Simulation summary

Calculations on HfSe2 (Pca21) with HSE06 hybrid DFT yield a volume per atom of 23 Å³/atom. Calculations on Y2FeC (Immm) (+0.5% biaxial strain in the (001) plane) with DFT (PBEsol) yield a lattice parameter a of 3.516 Å, a unit-cell edge length b of 3.650 Å, a unit-cell parameter c of 12.57 Å, a density of 5.059 g/cm^3, a mean NN distance of 2.115 Å and a smallest first-neighbour distance of iron of 1.825 Å. Calculations on NiCo3B2 (Fmm2) with PBEsol+DMFT yield a calculated energy gap of 0.0 eV. Calculations on Cu2HgSiS3Se (Cm) with r2SCAN meta-GGA yield a lowest ω_opt(Γ) (< 0 if imaginary) of 38.49 cm^-1. Calculations on BeAs2 (C2/c) (-0.8% biaxial strain in the (001) plane) with HSE06 hybrid DFT yield a volume per atom of 19 Å³/atom. With DFT (PBEsol), we obtain for NaGeBiTe3 (P3m1) (+1% uniaxial strain along [0001]) a volume per atom of 30 Å³/atom. Calculations on B2 InTe (at 1.5 GPa) with DFT (PBEsol) yield a calculated energy gap of 0.0 eV. In experiments on InTe (I4/mcm) at ambient pressure, the band gap is 0.22 eV (polycrystal, optical absorption). With DFT (PBEsol), we obtain for Zr2FeRh (Cmmm) a density of states N(E) averaged over approximately EF ± 0.2 eV of 0.703 states/eV per atom, a spin polarization near the Fermi level of 30.03 % and a largest local spin magnetic moment μ_spin of 0.996 Bohr magnetons.